HSE06 predicts that H2O (water) (P42nm) ([001] axis strained uniaxially by +3.6%) has a computed band gap of 7.53 eV. Experiment gives unstrained H2O (ice, P63/mmc) an optical gap of 7.4 eV (ultraviolet absorption edge).
PBE+SOC gives an ultrathin sheet of HfSe2 (hafnium diselenide) a computed band gap of 0.29 eV.
PBE0@PBE predicts that Nb2SnO6 (niobium tin oxide) (P-3m1) (4 GPa) has a computed band gap of 2.72 eV. When Nb2SnO6 (C2/c) at ambient pressure is measured, the band gap is 2.3 eV.
r2SCAN gives GaBP2 (P-6m2) a computed band gap of 1.07 eV.
HSE06 gives Mg2BVO6 (R3) (-4.5% uniaxial strain along [11-20]) a computed band gap of 4.43 eV.
HSE06 predicts that alpha-germanium telluride has a computed band gap of 0.62 eV. As measured, GeTe (R3m) has an optical gap of 0.5 eV.
revTPSS predicts that Co9S8 (nonacobalt octasulfide) (Fm-3m) has a computed band gap of 0.00 eV. Experiment gives it a band gap of 0 eV (metallic, no gap).
GW (G0W0@PBE) predicts that Si5Ge3 (P-43m) (biaxially strained by -1.2% in the (111) plane) has a computed band gap of 0.84 eV.